Calculated properties

lithium hafnate (Li2HfO3) (Immm, orthorhombic) | DFT-HSE06 | calculated smallest direct gap 5.74 eV | bandgap calculated with spin–orbit coupling (SOC) 5.68 eV
NaWO2N (P212121, orthorhombic) | HSE06+D3 | calculated smallest direct gap 1.93 eV | bandgap calculated with spin–orbit coupling (SOC) 1.86 eV | calculated density 7.42 g cm⁻³ | energy relative to the most stable decomposition products 96 meV atom⁻¹
In3Mo2S7 (P-6, hexagonal) | DFT-HSE06 | calculated smallest direct gap 1.92 eV | bandgap calculated with spin–orbit coupling (SOC) 1.46 eV
MgZnGeSeBrCl3 (P3m1, trigonal) | HSEsol | calculated smallest direct gap 3.18 eV | bandgap calculated with spin–orbit coupling (SOC) 2.83 eV | calculated density 3.53 g cm⁻³ | energy relative to the most stable decomposition products 47 meV atom⁻¹
Tl2VO4(AsO4) (I-4m2, tetragonal) | DFT-HSE06 | calculated smallest direct gap 2.56 eV
NASICON-type silver titanium phosphate | DFT-HSE06 | calculated smallest direct gap 3.92 eV | calculated density 3.50 g cm⁻³ | energy relative to the most stable decomposition products -34 meV atom⁻¹
Sr3P2H4 (R-3m, rhombohedral) | DFT-HSE06 | calculated smallest direct gap 2.53 eV | bandgap calculated with spin–orbit coupling (SOC) 2.07 eV
γ-calcium orthogermanate | DFT-HSE06 | calculated smallest direct gap 5.54 eV
Sc2O2Te (P21/m, monoclinic) | r2SCAN+rVV10 | calculated smallest direct gap 1.78 eV
Cs2Rb2NaSnWO3F9 (R3m, rhombohedral) | DFT-HSE06 | calculated smallest direct gap 5.17 eV | bandgap calculated with spin–orbit coupling (SOC) 5.17 eV
beta-NaFeO2-type magnesium silicon nitride | DFT-HSE06 | calculated smallest direct gap 6.01 eV [experimental value: MgSiN2 (Pna21): smallest direct gap 6.35 eV (film, optical transmittance)]
Ag3PTe4 (Pmn21, orthorhombic) | DFT-HSE06 | calculated smallest direct gap 0.64 eV
Ca2Co3O8 (P-1, triclinic) | r2SCAN+U | calculated smallest direct gap 1.62 eV
Cs2NdCl5 (Pnma, orthorhombic) | DFT-HSE06 (remark: 4f levels left out) | calculated smallest direct gap 5.90 eV
Cu3SbS3 (Pnma) | HSE06+D3 | calculated smallest direct gap 2.08 eV | bandgap calculated with spin–orbit coupling (SOC) 1.71 eV | calculated density 5.59 g cm⁻³ | energy relative to the most stable decomposition products 5 meV atom⁻¹ [experimental value: Cu3SbS3 (I-43m): band gap 1.0 eV (approximate); Cu3SbS3 (phase not stated): band gap 1.83 eV (approximate value); Cu3SbS3 (skinnerite, monoclinic, P21/c): density 5.07 g/cm³ (single crystal)]
cuspidine-type Pr4Ga2O9 | DFT-HSE06 (remark: 4f levels left out) | calculated smallest direct gap 5.15 eV | bandgap calculated with spin–orbit coupling (SOC) 5.14 eV
YAgTe2 (P-3m1, trigonal) | r2SCAN+rVV10 | calculated smallest direct gap 2.11 eV | bandgap calculated with spin–orbit coupling (SOC) 1.50 eV
PbTaSbO6 (P312, trigonal) | DFT-HSE06 | calculated smallest direct gap 3.13 eV | bandgap calculated with spin–orbit coupling (SOC) 3.08 eV
Rh4Ir2In3SbS4 (P2, monoclinic) | DFT-HSE06 | calculated smallest direct gap 0.80 eV | bandgap calculated with spin–orbit coupling (SOC) 0.29 eV | calculated density 9.32 g cm⁻³ | energy relative to the most stable decomposition products 24 meV atom⁻¹
RhTi3V4S14 (P3, trigonal) | DFT-HSE06 | calculated smallest direct gap 0.61 eV
KSr2VO5 (I4/mcm, tetragonal) | DFT-HSE06 | calculated smallest direct gap 3.06 eV
TlSc3O5 (Cmcm, orthorhombic) | DFT-r2SCAN | calculated smallest direct gap 3.56 eV
Cs2MnSe2 (Pccm) | DFT-HSE06 | calculated smallest direct gap 2.47 eV
InAlN2 (Pna21, orthorhombic) | DFT-HSE06 | calculated smallest direct gap 2.82 eV | bandgap calculated with spin–orbit coupling (SOC) 2.81 eV | calculated density 5.58 g cm⁻³ | energy relative to the most stable decomposition products 53 meV atom⁻¹ [experimental value: Al0.5In0.5N (alloy, wurtzite, P63mc): optical gap 2.56 eV (film, sputtered on sapphire, degenerate n-type 10^20-10^21 cm-3, Burstein-Moss shifted)]
yttrium oxyselenide (Y2O2Se) (P-3m1, trigonal) | DFT-r2SCAN | calculated smallest direct gap 2.90 eV
Mg2ZnBeTe4 (I-4, tetragonal) | DFT-HSE06 | calculated smallest direct gap 3.11 eV | bandgap calculated with spin–orbit coupling (SOC) 2.81 eV | calculated density 4.47 g cm⁻³ | energy relative to the most stable decomposition products 27 meV atom⁻¹
SrCa2Pb4S7 (C2/m, monoclinic) | DFT-HSE06 | calculated smallest direct gap 2.43 eV
pyrite-type osmium ditelluride | DFT-HSE06 | calculated smallest direct gap 0.53 eV | bandgap calculated with spin–orbit coupling (SOC) 0.30 eV
KPbBiTeO6 (P21) | DFT-HSE06 | calculated smallest direct gap 3.38 eV | bandgap calculated with spin–orbit coupling (SOC) 2.50 eV
YBi3S6 (R-3m, rhombohedral) | DFT-HSE06 | calculated smallest direct gap 1.98 eV
gadolinium sesquisulfide (Gd2S3) (Pnma, orthorhombic) | DFT-HSE06 | calculated smallest direct gap 1.35 eV | calculated density 6.14 g cm⁻³ [experimental value: density 6.15 g/cm³ (orthorhombic)]
CuGeP14 (P-1, triclinic) | DFT-HSE06 | calculated smallest direct gap 1.86 eV | bandgap calculated with spin–orbit coupling (SOC) 1.86 eV